Calculated properties

Compound	Symmetry	System	Method	Remark	Result	measured
BaSnZr$_2$O$_6$	Pmm2	-	DFT (PBEsol)	-	min. optical phonon freq. at Γ (imag. as negative) 44.94 1/cm; orientationally averaged electronic relative permittivity ε$_r$,∞ 5.439; long-wavelength refractive index n$_∞$ averaged over polarisation directions 2.332	-
zinc-blende SiGe	F-43m	-2.25% biaxial strain in the (001) plane, other dimensions held	DFT (PBE)	without LO-TO splitting	maximum zone-center phonon frequency (no LO-TO splitting) 418 1/cm	Si0.5Ge0.5 (diamond-type random alloy, Fd-3m): highest zone-centre phonon 490 cm⁻¹ (film, 300 K, Raman scattering)
TaNb$_3$Se$_8$	P2/m	under uniaxial strain of +1.5% in the [100] direction	DFT (PBEsol)	-	a 5.829 angstrom; b-axis length 3.391 angstrom; length of lattice vector c 12.99 angstrom; mass per unit volume 7.059 g/cm³; average nearest-neighbor distance ⟨d$_{NN}$⟩ 2.548 angstrom; shortest Nb–X distance (X in the first shell) 2.547 angstrom	-
CdHgZn$_2$S$_4$	P3m1	-	Stillinger-Weber (force field)	-	min. optical phonon freq. at Γ (imag. as negative) 52.93 1/cm	-
CsSnIBr$_2$ perovskite	P4/mmm	uniaxially strained by +2% along [110], zero transverse strain	DFT-LDA	-	calculated minimum direct energy gap 0.428 eV	unstrained CsSnIBr2 (alloy, Pm-3m): band gap 1.65 eV (optical absorption onset)
Zr$_3$PtS$_8$	R-3m	(11-20) in-plane biaxial strain of -2%	DFT (PBE)	-	reciprocal of the direction-averaged inverse hole effective mass 0.577 m_0; strain energy 4.912 meV atom⁻¹; direction-averaged in-plane stress σ$_{ip}$ (positive for tension) -1.690 GPa	-
SnSi$_2$	I4/mmm	-	DFT (PBE)	-	E$_f$ 0.40 eV atom⁻¹	-
hafnium disilicide (HfSi$_2$)	Fddd	-	DFT (PBE)	-	calculated energy band gap 0.00 eV	HfSi2 (Cmcm): band gap 0 eV (metallic, no gap)